Simulation summary

Ti8AlB18 (space group P6/mmm) by r2SCAN meta-GGA → V/N 8 Å^3/atom
Pb3MgSe4 (space group #166) by r2SCAN+rVV10 → V/N 27 Å^3/atom
Ga3Zr8Si5Te8 (space group P-4m2) by r2SCAN meta-GGA → V/N 23 Å^3/atom
Al3VO6 (space group #12) by r2SCAN+U → V/N 10 Å^3/atom
CuBeO2 (space group #131) by r2SCAN+U → V/N 9 Å^3/atom
CsK2 (space group #227) by r2SCAN meta-GGA → V/N 93 Å^3/atom [lab value: CsK2 (P63/mmc): volume 87.50 Å³/atom (diffraction)]
K2Ba (space group #194) by r2SCAN+rVV10 → V/N 72 Å^3/atom
Fe3Au2 (space group I4/mmm) by r2SCAN meta-GGA → V/N 14 Å^3/atom
SrCdB2O5 (space group #15) by r2SCAN meta-GGA → V/N 12 Å^3/atom [lab value: volume 11.88 Å³/atom (296 K, diffraction)]
Sr2CaWO6 (space group #87) by r2SCANh → V/N 14 Å^3/atom [lab value: Sr2CaWO6 (P21/c): volume 13.84 Å³/atom (293 K, diffraction)]
Nb3Ga2 (space group #127) by r2SCAN meta-GGA → V/N 17 Å^3/atom [lab value: volume 16.77 Å³/atom (diffraction)]
Hf3SeS (space group I4mm) by r2SCAN+rVV10 → V/N 20 Å^3/atom
BiTaO4 (space group P-1) by HSE06 hybrid DFT → V/N 14 Å^3/atom [lab value: BiTaO4 (Pnna): volume 13.72 Å³/atom (diffraction)]
rhombohedral PbZrO3 (space group #161) by r2SCAN meta-GGA → V/N 15 Å^3/atom [lab value: PbZrO3 (Pbam): volume 14.25 Å³/atom (300 K, diffraction)]
Th3Os4Si4 (space group #71) by r2SCAN meta-GGA → V/N 19 Å^3/atom
LaRu2SbN (space group #63) by r2SCAN meta-GGA → V/N 18 Å^3/atom